Calculated properties

rhombohedral ScGeSe3 [R-3] by DD-RSH-CAM with spin-orbit coupling => calculated excess of the least direct gap over the band gap by DD-RSH-CAM 0.22 eV
ZnBeO2 [Pna21] by a search for surface states (r2SCAN) (remark: may differ on a face or cut of like energy) => calculated semilocal surface band gap 3.31 eV
Ca16CoSi7O32 [P1] by HSE06, on r2SCAN's cells => HSE06 gap's slope with the logarithm of the volume -1.40 eV, HSE06 gap's slope with pressure 13.1 meV per GPa
wurtzite-derived ZnTiN2, neutral nitrogen vacancy, in the nitrogen-rich limit by r2SCAN meta-GGA => formation energy 3.65 eV
Bi3Te2S [P-3m1] by r2SCAN+rVV10 => density 7.82 g/cm³, energy above competing phases 53 meV/atom, cohesive energy 2.85 eV/atom [experiment: density 8.13 g/cm³ (sulphotsumoite, calculated from cell, X-ray)]
Cu3Au-type MgPt3, neutral magnesium vacancy, in the magnesium-rich limit by r2SCAN meta-GGA => formation energy 3.23 eV
wurtzite InN by HSE06 hybrid DFT => formation energy 0.07 eV/atom [experiment: formation enthalpy -17 kJ/mol (298 K, Barin thermochemical tables)]
orthorhombic DyCoSn [Pnma] by DFT (PBEsol) => density 9.73 g/cm³, energy above competing phases -3 meV/atom, states at Fermi level 0.71 per eV per atom
Zr5Al3N [P63/mcm] by r2SCAN meta-GGA => energy of the cheapest swap of two unlike atoms 1.56 eV
orthorhombic Ti3PN [Cmcm] by r2SCAN meta-GGA => formation energy -1.55 eV/atom
tetragonal Cs2Cu2TiSe4 [P4_2/mcm] by r2SCAN+rVV10 => volume 26.9 Å³/atom [experiment: volume 27.08 Å³/atom (153 K, diffraction)]
tetragonal Li2CdSnSe4 [I-42m] by r2SCAN+rVV10 => density 4.54 g/cm³, energy above competing phases -18 meV/atom, cohesive energy 3.27 eV/atom [experiment: Li2CdSnSe4 (orthorhombic): density 4.511 g/cm³ (calculated from X-ray cell)]
triclinic Ba7ZnAs16S32 [P1] by HSEsol => density 3.74 g/cm³, energy above competing phases 73 meV/atom
monoclinic Ag2ZnGeSe2S2 [C2] by HSE06 hybrid DFT => calculated band gap 1.30 eV
orthorhombic ZrTi4N6 [Cmcm] by r2SCAN meta-GGA => shear modulus 168 GPa, Young's modulus 416 GPa
Hf3Co2Zn3 [P-62m] by r2SCAN meta-GGA => density 10.92 g/cm³, energy above competing phases 55 meV/atom, cohesive energy 4.39 eV/atom, states at Fermi level 0.62 per eV per atom
rhombohedral GdCuO3 [R-3c] by r2SCAN+U => shear modulus 75 GPa, Young's modulus 198 GPa
BaThN2 [P63/mmc] by r2SCAN+rVV10 => shear modulus 52 GPa, Young's modulus 135 GPa
hexagonal Hf2Zr2Al3 [P6/mmm] by r2SCAN meta-GGA => density 7.61 g/cm³, energy above competing phases -11 meV/atom, cohesive energy 5.47 eV/atom, states at Fermi level 0.37 per eV per atom
tetragonal Ag2CdSiO4 [I-4] by a learned potential, harmonic, on a structure that the potential relaxed and DFT didn't => lowest optical phonon at Γ (negative if imaginary) by a learned potential 43 cm⁻¹, highest phonon at Γ without the LO shift by a learned potential 874 cm⁻¹, lowest phonon among the waves that double the cell (negative if imaginary) by a learned potential -100 cm⁻¹, most imaginary phonon (negative, or 0 if there is none) by a learned potential -100 cm⁻¹, top of the phonon spectrum by a learned potential 932 cm⁻¹
monoclinic Mg2CdSe3 [Cc], nitrogen interstitial defect by the study of a defect (r2SCAN+rVV10, against HSE06's band edges) => defect's formation energy in mid-gap, under the growth that favours it 4.05 eV, interstitial's formation energy in mid-gap, from its element 3.02 eV
orthorhombic MgW2O6 [Pmn2_1] by r2SCAN+U+rVV10 => volume 11.4 Å³/atom
rhombohedral Zr3O [R-3c] by r2SCAN meta-GGA => shear modulus 65 GPa, Young's modulus 168 GPa
half-Heusler LuPdBi [F-43m] by r2SCAN+rVV10 => magnetic moment 0.00 μB/atom
Li2BaSi [Pmmn] by r2SCAN+rVV10 => bulk modulus 29 GPa
ZrTa9Si6 [Amm2], no spin by r2SCAN meta-GGA => formation energy -0.59 eV/atom
monoclinic Sc3Pt7Si4 (1 1 2) surface [C2/m] by r2SCAN meta-GGA => work function 4.53 eV
trigonal BiInTe [P-3m1] by HSE06 with spin-orbit coupling => narrowing of HSE06's band gap by spin-orbit coupling 0.00 eV
orthorhombic ScZr2Sn [Cmcm] by r2SCAN meta-GGA => bulk modulus 92 GPa
VTc [Pm-3m], (221) surface by r2SCAN meta-GGA => surface energy 3.46 J/m2
tetragonal HgBeSe2 [I-42d] by HSE06 hybrid DFT => calculated least direct gap 1.90 eV, calculated band gap with spin-orbit coupling 1.80 eV
pyrochlore Y2Ti2O7 by r2SCAN meta-GGA => depth of the self-trapped hole's level 1.38 eV, hole self-trapping energy 0.42 eV, depth of the level of a hole self-trapped on O 1.38 eV